NaAlSi (P4/nmm), under uniaxial strain of +1.5% in the [001] direction by DFT-PBEsol (remark: without LO-TO splitting) => ω$_{max}$(Γ) 399 1/cm
CsAgO (I4/mmm) by PET-MAD-S 1.6 (machine-learned potential) (remark: without LO-TO splitting) => ω$_{max}$(Γ) 491 1/cm
Sb2SSeTe, 2D form, +1.5% in-plane biaxial strain by MACE-MPA-0 (machine-learned potential) (remark: without LO-TO splitting) => ω$_{max}$(Γ) 214 1/cm
Al$_3$PAs$_2$ (P3m1) by r²SCAN+rVV10 (remark: without LO-TO splitting) => ω$_{max}$(Γ) 437 1/cm
alpha-GeTe by DFT (LDA) (remark: without LO-TO splitting) => ω$_{max}$(Γ) 129 1/cm [measured: highest zone-centre phonon 127 cm⁻¹ (rhombohedral ferroelectric, Raman scattering)]
PbGeC$_2$ (P$\bar{4}$m2), under uniaxial strain of +1% in the [110] direction by DFT-PBE (remark: without LO-TO splitting) => ω$_{max}$(Γ) 610 1/cm
BaAl$_2$SnO$_6$ (P4/mmm) by MACE-MPA-0 (machine-learned potential) (remark: without LO-TO splitting) => ω$_{max}$(Γ) 741 1/cm
ScAu$_2$FeO$_4$ (P$\bar{3}$m1) by MACE-MPA-0 (machine-learned potential) (remark: not the ground state; without LO-TO splitting) => ω$_{max}$(Γ) 617 1/cm
Sc3GaN4 (Pm), on the lattice of In3GaN4 by DFT-PBE (remark: without LO-TO splitting) => ω$_{max}$(Γ) 584 1/cm
MgSnPbBr$_6$ (P312), at 4 GPa by DFT-PBEsol (remark: without LO-TO splitting) => ω$_{max}$(Γ) 261 1/cm
BaYAu2O5 (P4/mmm) by MACE-MPA-0 (machine-learned potential) (remark: without LO-TO splitting) => ω$_{max}$(Γ) 551 1/cm
AlGaP2 (P-4m2) by GFN1-xTB (tight binding) (remark: without LO-TO splitting) => ω$_{max}$(Γ) 369 1/cm